C6H2O2Cl4·3H2O (P-1): theory against experiment

Volume: calculated: r²SCAN+rVV10 11.1 Å³/atom | lab: 11.63 Å³/atom (115 K, diffraction)